Computed values

## Cl$_{8}$OSb$_{2}$ (C2/m)
r²SCAN+D4 results
cell volume per atom: 28.5 A^3/atom

## BrCl$_{2}$CsSn (P4/mbm)
HSEsol results
cell volume per atom: 34.3 A^3/atom

## Ag$_{2}$Cu$_{2}$O$_{3}$ (I4$_{1}$/amd)
r2SCAN meta-GGA results
cell volume per atom: 13.2 A^3/atom
lab value: volume 13.22 Å³/atom (diffraction)

## Cu$_{2}$NiO$_{2}$S$_{2}$Sr$_{2}$ (I4/mmm)
r2SCAN meta-GGA results
cell volume per atom: 15.4 A^3/atom
lab value: volume 15.51 Å³/atom (diffraction)